Computed values

r2SCAN+rVV10 predicts that LuMg2S3 [P-3m1, no. 164] has a bulk modulus of 90 GPa.
DFT (r2SCAN) predicts that Mg2BN2Cl [R-3m, no. 166] has a bulk modulus of 83 GPa.
DFT (r2SCAN) predicts that GeSi2N2 [Cmc21, no. 36] has a bulk modulus of 101 GPa.
r2SCAN+rVV10 gives Ag5(PO4)Se [P4/nmm, no. 129] a bulk modulus of 78 GPa.
r2SCAN+U gives YTiO3 [P1, no. 1] a bulk modulus of 148 GPa. When YTiO3 (orthorhombic perovskite (GdFeO3 type), Pnma) is measured, the bulk modulus is 163 GPa (295 K, synchrotron powder XRD in diamond-anvil cell).
DFT-LDA gives LiCaZn12 [Fm-3c, no. 226] a bulk modulus of 94 GPa.
DFT (PBEsol) predicts that Tc6GeSi [P4/mmm, no. 123] has a bulk modulus of 291 GPa.
r2SCAN+U predicts that MgMn2F6 [R3, no. 146] has a bulk modulus of 52 GPa.